DFT results

## orthorhombic Ca₂Pd₂Ge in Fdd2
HSE06 hybrid DFT results
theoretical band-gap energy: 0.00 eV

## tetragonal Cr₃MnGa₂ in P4mm
HSE06 hybrid DFT results
theoretical band-gap energy: 0.00 eV

## hexagonal NdCdTl in P6₃/mmc
r2SCAN meta-GGA results
remark: 4f levels left out
theoretical band-gap energy: 0.00 eV

## rhombohedral PtO₂ in R-3m
HSE06 hybrid DFT results
theoretical band-gap energy: 3.05 eV
observed: PtO2 (P-3m1): band gap = 1.3 eV (film, optical)